Calculated properties

GaInO3 (C2/m) | DFT-PBE | computed smallest direct gap: 1.477 eV [lab value: band gap 3.3 eV (β-Ga2O3 type, approximate)]
CuAu-ordered GaAlN2 | DFT-PBE | computed smallest direct gap: 2.655 eV
KLiTe2 (P6_3/mmc), P = 1.5 GPa | hybrid DFT (HSE06) | computed smallest direct gap: 0.610 eV
Pb5S2Se3 (C2/m) | WC | computed smallest direct gap: 0.157 eV
ceria (CeO2) (Fm-3m) | B3LYP+D3(BJ)-ATM | computed smallest direct gap: 4.084 eV [lab value: smallest direct gap 3.27 eV (cubic fluorite, powder, UV-vis absorption)]
mercury thiogallate (I-4), lattice parameters set to HgGa2Se4 values | DFT-PBEsol | computed smallest direct gap: 1.307 eV [lab value: unstrained HgGa2S4 (I-4): smallest direct gap 2.84 eV]
hexagonal lanthanum oxysulfide (P-3m1), +6.75% [11-20]/[1-100] shear strain | HSE06@PBE | computed smallest direct gap: 4.674 eV
PbLaScO4 (I4mm), ε_[001] = +1.5%, uniaxial | DFT-PBE | computed smallest direct gap: 2.029 eV
Mg2GeSiN4 (I-4), P = 2.5 GPa | GW (G₀W₀@PBE) | computed smallest direct gap: 4.890 eV
MoSSe, 2D form, uniaxially strained in-plane by +1.6%, normal to a shortest lattice vector | HSE06@PBE | computed smallest direct gap: 2.181 eV
PZT 50/50 (Amm2), ε_[010] = -1%, uniaxial | DFT (LDA) | computed smallest direct gap: 2.095 eV
cubic cesium lead iodide | HSEsol | computed smallest direct gap: 1.925 eV
La3ScO6 (P3m1), lattice parameters set to La3GdO6 values | DFT (LDA) | computed smallest direct gap: 3.399 eV
rhenium nitride tetrachloride (I4), ε_[001] = +0.8%, uniaxial | r2SCAN+rVV10 | computed smallest direct gap: 1.329 eV
Al4P3As (Amm2), biaxial ε_∥ = +1%, (001) plane | HSE06@PBE | computed smallest direct gap: 2.104 eV
InGa4AlP6 (P3m1) | rSCAN | computed smallest direct gap: 1.396 eV
cubic perovskite cesium magnesium fluoride | WC | computed smallest direct gap: 6.823 eV
AsP, sheet | HSE06@PBE | computed smallest direct gap: 1.346 eV
Ge5SiN8 (Pm), +2.25% uniaxial strain along [010] | HSE06@PBE | computed smallest direct gap: 3.630 eV
Y2Bi2Se3Te3 (Cm) | PBE+D3(BJ) | computed smallest direct gap: 0.907 eV
GeBiSb3Te7 (P3m1) | hybrid DFT (HSE06) (remark: doubtful: the step to a band edge, which was taken from another method's bands, may not hold here) | computed smallest direct gap: 0.466 eV
platinum diselenide, 2D form | GFN1-xTB (tight binding) | computed smallest direct gap: 1.244 eV
beta-NaS (P63/mmc), +2% biaxial strain in the (0001) plane | GW (G₀W₀@PBEsol) | computed smallest direct gap: 2.911 eV
W2MoSi6 (C222) | hybrid DFT (HSE06) | computed smallest direct gap: 1.038 eV
CaTiO3 (Pm-3m), on the lattice of PbTiO3 | vdW-DF-cx | computed smallest direct gap: 2.287 eV [lab value: unstrained CaTiO3 (orthorhombic perovskite, Pnma): smallest direct gap 3.5 eV (Gamma-Gamma, approximate)]
Sn4SSe2Te (Pm) | DFT (LDA) | computed smallest direct gap: 0.735 eV
8H-ZnS (P63mc), started as P63mc (form 1) | DFT-PBEsol | computed smallest direct gap: 1.891 eV [lab value: band gap 3.83 eV (8H)]
Ca2HfSnO6 (I4/m) | HSE06@PBE | computed smallest direct gap: 5.656 eV
GeSi2N4 (Pm), ε_[010] = +1.5%, uniaxial | HSE06@PBE | computed smallest direct gap: 5.005 eV
Ge3Si3N8 (Cc), P = 10 GPa | DFT (r2SCAN) | computed smallest direct gap: 4.521 eV
layered lithium cobalt oxide (R-3m), ε_[0001] = +4.5%, uniaxial | revPBE | computed smallest direct gap: 1.036 eV
PbGeSiN4 (I212121) | DFT-PBEsol | computed smallest direct gap: 0.611 eV